Simulation summary

BLYP gives cubic Rb3Sb [Fm-3m, #225] (remark: doubtful: the gap is so narrow that the bands may be inverted) a mean electron effective mass of 0.07 electron masses.
PBEsol predicts that ordered In0.4Ga0.4Al0.2As [R3m, #160] (shear strain of +2.4% between the [11-20] and [1-100] directions) has a mean distance to the nearest neighbour of 2.483 Å, a shortest distance from Al to its first shell of neighbours of 2.445 Å and a longest distance from Al to its first shell of neighbours of 2.510 Å.
rev-vdW-DF2 gives MoNbSe8W2 [Pmm2, #25] (-2% uniaxial deformation along [001]) a longest distance from Se to its first shell of neighbours of 2.582 Å and a mean transverse strain of 0.410 %.
PET-OMat-S (machine-learned potential) gives zinc-blende Sn0.5Si0.5 (ordered Pmm2 structure with 100% unlike-atom pairs) an energy relative to the Pmma order of -13.54 meV/atom.
LDA gives AlGa4InN6 [P3m1, #156] (remark: doubtful: it includes the strain energy of another functional's geometry) a formation energy of -0.80 eV per atom.
r2SCAN predicts that HfZr3C4 [Pm-3m] (-1% uniaxial strain along [111]) has a density of states within about 0.2 eV of the Fermi level of 0.106 states/eV per atom, an energy relative to the unstrained cell of 1.685 meV/atom and a uniaxial stress, positive in tension of -4.130 GPa.
PBE predicts that CHf2Si [R-3m, #166] (+2% biaxial strain parallel to (0001), zero out-of-plane strain) has a mean in-plane stress, positive in tension of 6.562 GPa.
PBE+D3(BJ) predicts that ordered Zr0.5Ti0.5SSe [P3m1, #156] has a lattice constant a of 3.563 Å, a lattice constant c of 11.51 Å, a density of 4.740 g/cm³, a mean distance to the nearest neighbour of 2.527 Å, a shortest distance from Zr to its first shell of neighbours of 2.526 Å and a longest distance from Zr to its first shell of neighbours of 2.666 Å.
r2SCAN gives Hf4Ru2BN [P-3m1] (remark: doubtful: it includes the strain energy of another functional's geometry) a formation energy of -0.73 eV per atom.
PBEsol gives GeO6Si2 [C222, #21] a formation energy of -2.44 eV per atom.
r²SCAN+rVV10 predicts that MoS2Te2V [P-6m2, #187] has a net magnetic moment of 0.20 μB per atom.
r2SCAN predicts that ordered Mg0.5Zn0.5S0.75Se0.25 [P3m1, #156] has a hole mass (harmonic mean over directions) of 0.638 m_e.
MACE-MPA-0 (machine-learned potential) predicts that HfO4V [R-3m, #166] has an elastic constant C44 of 140.3 GPa, a Poisson's ratio (Hill average) of 0.346, a longitudinal speed of sound in a polycrystal of 6.863 km/s, a transverse speed of sound in a polycrystal of 3.330 km/s and an elastic Debye temperature of 515.6 K.
SevenNet-l3i5 (machine-learned potential) predicts that Li6SbAsO8 [P2] has a formation energy of -1.83 eV per atom.
PBEsol predicts that HfNbSi4Ti2 [Pmmm, #47] (under 2.5 GPa) has a volume of 15.0 Å³ per atom.
PBEsol predicts that Ga2Al2N3As [Pm] (+2% uniaxial strain along [100]) has a density of states within about 0.2 eV of the Fermi level of 0.070 states/eV per atom, an energy relative to the unstrained cell of 3.554 meV/atom and a uniaxial stress, positive in tension of 4.320 GPa.
PBEsol gives MoTi [Pm-3m, #221] (in the unit cell of WMo) a density of states within about 0.2 eV of the Fermi level of 1.706 states/eV per atom and a mean Fermi velocity of 4.239 10⁵ m/s.
PBE gives bismuth vanadate [Cmmm, #65] a formation energy of -1.65 eV per atom.
HSE06@PBE predicts that m-lithium zirconate (under biaxial strain of -1.5% in the (001) plane) has a computed band gap of 5.82 eV. Experimentally, unstrained Li2ZrO3 (C2/c) has a smallest direct gap of 5.5 eV (powder, UV-vis diffuse reflectance).
PBE predicts that N5Nb2Ta2Ti [C2/m, #12] has a lattice constant a of 9.873 Å, a lattice constant b of 4.352 Å, a lattice constant c of 6.939 Å, a density of 10.41 g/cm³, a mean distance to the nearest neighbour of 2.146 Å and a β of the conventional cell of 134.6 °.
r2SCAN gives Ba3Sn2 [P4_32_12, #96] (-0.5% uniaxial deformation along [001]) (remark: doubtful: the k-points may have missed a band edge, or a crossing of bands) a mean electron effective mass of 1.19 electron masses.
r2SCAN predicts that GeO7Sc2Si [Cm, #8] (in the unit cell of In2GeSiO7) (remark: doubtful) has a hole mass (harmonic mean over directions) of 2.460 m_e.
PBE+D3(BJ) gives BiTaC2 [R3m] a volume of 18.5 Å³ per atom.
LDA predicts that Ge4IrNi2Pd [Pm, #6] (remark: doubtful: the average over energy may be far from the value at the Fermi level itself, and can even change the other way) has a density of states within about 0.2 eV of the Fermi level of 0.328 states/eV per atom.
r2SCAN gives SnTiSe4 [I-4] a mean electron effective mass of 0.62 electron masses.
r²SCAN+D3(BJ) predicts that β-Hg2MoO4 [P21/c] has a computed smallest direct gap of 2.111 eV.
r2SCAN predicts that ScInN2 [P4/mmm] (+1% uniaxial strain along [110], other dimensions held) has an energy relative to the unstrained cell of 1.044 meV/atom and a uniaxial stress, positive in tension of 3.196 GPa.
PET-OMat-S (machine-learned potential) gives ordered Na0.5Li0.5AgTe [P-3m1, #164] a volume of 24.6 Å³ per atom.
r2SCAN gives CdNb [Pmma, #51] (under biaxial strain of +1% in the (001) plane) a lattice constant a of 4.903 Å, a lattice constant b of 2.913 Å, a lattice constant c of 5.403 Å, a density of 8.836 g/cm³, a mean distance to the nearest neighbour of 2.834 Å and a shortest distance from Cd to its first shell of neighbours of 2.877 Å.
GFN1-xTB (tight binding) predicts that silver [R-3m, #166] has a volume of 18.9 Å³ per atom. In the lab, Ag (Fm-3m) shows a volume of 17.05 Å³/atom (293 K, diffraction).
LDA predicts that InN7Sc4Y2 [R3m, #160] (remark: doubtful: the gap is so narrow that the bands may be inverted) has a mean electron effective mass of 0.30 electron masses.
r2SCAN predicts that HgZn3S4 [P3m1] (+3.38% shear strain between [1-100] and [11-20]) has a mean distance to the nearest neighbour of 2.352 Å, a shortest distance from Zn to its first shell of neighbours of 2.313 Å and a longest distance from Zn to its first shell of neighbours of 2.376 Å.